Calculated properties

Task: estimate the TM result for AuBaTe3Y in Cmcm (at the lattice parameters of BaLaAuTe3).
Answer: computed lowest direct bandgap 0.967 eV

Q: What does GW (G₀W₀@PBE) give for ordered Mg0.5Hg0.5O in R-3m (at 8 GPa)?
A: The computed lowest direct bandgap is 3.255 eV.

Q: What does HSE06 give for ordered Cs0.5Rb0.5S in Imm2?
A: The computed lowest direct bandgap is 3.002 eV.

Task: estimate the v2-sregTM result for Mg2Zn2SSe3 in P3m1 (+2% uniaxial strain along [11-20], other dimensions held).
Answer: computed lowest direct bandgap 1.833 eV

Q: What does LDA give for CsSbZn in P63/mmc?
A: The computed lowest direct bandgap is 0.537 eV.

Q: What does rVV10 give for CH5NO2 in Pc (at 2 GPa)?
A: The computed lowest direct bandgap is 4.208 eV.

Task: estimate the GW (G₀W₀@r2SCAN) result for Au2ZnSiTe4 in I-4.
Answer: computed lowest direct bandgap 0.488 eV

Task: estimate the GFN1-xTB (tight binding) result for ordered Ge0.5Si0.5C in P-4m2 (at 8 GPa).
Answer: computed lowest direct bandgap 3.200 eV

Task: estimate the HSE06 result for CaMgSe2 in P4/mmm.
Answer: computed lowest direct bandgap 2.275 eV

Task: estimate the evGW@r2SCAN result for AuInTi in F-43m.
Answer: computed lowest direct bandgap 1.498 eV

Experimentally, Ga0.6Al0.4N (alloy, wurtzite, P63mc) has a band gap of 4.22 eV (film, 295 K, optical transmission).
Q: What does mBEEF give for ordered Ga0.6Al0.4N in I-4m2?
A: The computed lowest direct bandgap is 2.976 eV.

Task: estimate the HSE06 result for FH3K4 in I4/mmm (at 6 GPa).
Answer: computed lowest direct bandgap 4.810 eV

Task: estimate the DD-RSH-CAM result for ScGaN2 in C2/m (on the lattice of ScInN2).
Answer: computed lowest direct bandgap 1.992 eV

Task: estimate the HSE06 result for InLaSe2 in R-3m (at the lattice parameters of YInSe2).
Answer: computed lowest direct bandgap 1.171 eV

Q: What does evGW@r2SCAN give for CdAlAsSe in R3m (on the lattice of ZnAlAsSe)?
A: The computed lowest direct bandgap is 3.072 eV.

Q: What does HISS give for Ga2InN5Sc2 in C2/m?
A: The computed lowest direct bandgap is 3.966 eV.